Computed values

Ag$_2$ZrCl$_6$ (#148), under biaxial strain of +2% in the (0001) plane | rVV10 | lowest zone-centre optic mode frequency (negative when imaginary): 22.73 1/cm
27R-silicon carbide, +3% strain applied along the [1-100] axis | MEAM (force field) (remark: without LO-TO splitting) | maximum zone-center phonon frequency (no LO-TO splitting): 1190 1/cm; vs lab value: unstrained SiC (3-layer polytype, F-43m): highest zone-centre phonon = 795 cm⁻¹ (Raman)
Rb$_2$PdF$_2$IBr (#6) | r2SCAN meta-GGA (remark: doubtful) | static dielectric constant ε$_0$: 7
Al2InSe2S2 (Cm) | r2SCAN meta-GGA | density: 4.494 g/cm^3 | nearest-neighbor distance averaged over all atoms: 2.523 Å | cell length a: 12.03 Å | b-axis length: 3.656 Å | unit-cell edge length c: 6.666 Å | angle β between the conventional lattice vectors a and c: 99.69 degrees
YGa$_3$N$_4$ (#121) | r2SCAN meta-GGA | average volume per atom: 13 Å³/atom
ordered Ca$_{0.25}$Sr$_{0.75}$S (#123), under biaxial strain of +3% in the (100) plane | r2SCAN meta-GGA | E(ε) − E(0): 15.83 meV atom⁻¹ | mean in-plane stress σ$_∥$ (positive = tensile): 3.050 GPa
CuSiAsO (#160) | HLE17 | hole effective mass (harmonic mean over directions): 0.553 m_e
ZrNbZn (#107) | PET-MAD-S 1.6 (machine-learned potential) (remark: without LO-TO splitting) | maximum zone-center phonon frequency (no LO-TO splitting): 204 1/cm
SnHfSi$_2$O$_7$ (#5) | r2SCAN meta-GGA | density: 5.548 g/cm^3 | nearest-neighbor distance averaged over all atoms: 1.723 Å | cell length a: 7.013 Å | b-axis length: 8.668 Å | unit-cell edge length c: 4.661 Å | angle β between the conventional lattice vectors a and c: 100.5 degrees
ordered Sn$_{0.4}$Si$_{0.1}$Ge$_{0.5}$ (#8) | AM05 | computed bandgap energy: 0.0 eV
Mg$_2$Zr$_3$Cu (#123) | MACE-MPA-0 (machine-learned potential) (remark: doubtful: the cell is unstable against strain in DFT) | elastic constant C$_{44}$: 59.83 GPa | ν$_H$: 0.316 | speed of sound (longitudinal, polycrystalline): 4.511 km s⁻¹ | isotropic aggregate V$_S$: 2.341 km s⁻¹ | elastic-constant Debye temperature T$_D$: 282.8 K
CsNaOsO$_4$ (#82) | GGA-PBEsol (remark: doubtful) | mean clamped-ion dielectric constant: 2.627 | long-wavelength refractive index n$_∞$ averaged over polarisation directions: 1.621
RbFeSe$_2$ (#15) | GGA-PBEsol | computed bandgap energy: 0.3 eV
barium zirconium sulfide (#12) | r2SCAN+SOC | E$_f$: -2.1 eV atom⁻¹
WAlO$_4$ (#12), +3% [100]/[010] shear strain | SCAN0 | computed E$_g$ (direct): 3.389 eV
Ru$_2$Ni$_4$AlGe$_5$ (#139) | SevenNet-0 (machine-learned potential) | E$_f$: -0.2 eV atom⁻¹
BaGeS2 (Pm) | r2SCAN meta-GGA | hole effective mass (harmonic mean over directions): 1.260 m_e
D022 TaPd3 (I4/mmm), +3% biaxial strain in the (001) plane, other dimensions held | r2SCAN meta-GGA | lowest zone-centre optic mode frequency (negative when imaginary): 94.58 1/cm
AuSn<sub>3</sub>N (#221) | r2SCAN meta-GGA | average volume per atom: 21 Å³/atom
Ag$_8$SF$_6$ (#148), biaxially strained by +1.5% in the (10-10) plane, cell otherwise fixed | PET-MAD-S 1.6 (machine-learned potential) | E(ε) − E(0): 2.999 meV atom⁻¹ | mean in-plane stress σ$_∥$ (positive = tensile): 1.927 GPa
AlGa3S6 (P1) | r2SCAN meta-GGA | E$_f$: -0.9 eV atom⁻¹
TaSeS (#10), at the lattice parameters of PtSeS | r2SCAN+rVV10 | DOS within ~0.4 eV of E$_F$: 0.601 states/eV per atom
IrInO$_4$ (#109) | GGA-PBEsol | average volume per atom: 12 Å³/atom
Hf$_2$ZrS$_2$Te$_4$ (#12) | PET-MAD-S 1.6 (machine-learned potential) (remark: doubtful: it includes the strain energy of another functional's geometry) | E$_f$: -1.3 eV atom⁻¹
Ta$_5$W (#65) | GGA-PBEsol | average volume per atom: 17 Å³/atom
Ta$_3$WMo$_2$ (#123) | MACE-MPA-0 (machine-learned potential) | lowest zone-centre optic mode frequency (negative when imaginary): 70.43 1/cm
Ca$_4$N$_2$HCl (#166) | GGA-PBEsol | static dielectric constant ε$_0$: 15
Heusler TiFe2Sn (Fm-3m), +1.8% shear strain between [001] and [110] | HISS | computed E$_g$ (direct): 2.202 eV | E(ε) − E(0): 2.250 meV atom⁻¹ | τ: 3.080 GPa
VAu$_2$ (#139) | r2SCAN meta-GGA (remark: not the ground state) | lowest zone-centre optic mode frequency (negative when imaginary): 111.7 1/cm
Ba$_2$SnPbO$_6$ (#225) | r2SCAN meta-GGA | average volume per atom: 15 Å³/atom
BaZnSi$_3$ (#107), at the lattice parameters of BaZnAl$_3$ | DFT-LDA | DOS within ~0.2 eV of E$_F$: 0.451 states/eV per atom
YSc$_2$InN$_4$ (#139), +2% strain applied along the [110] axis | GW (G0W0 from PBEsol) | computed bandgap energy: 1.6 eV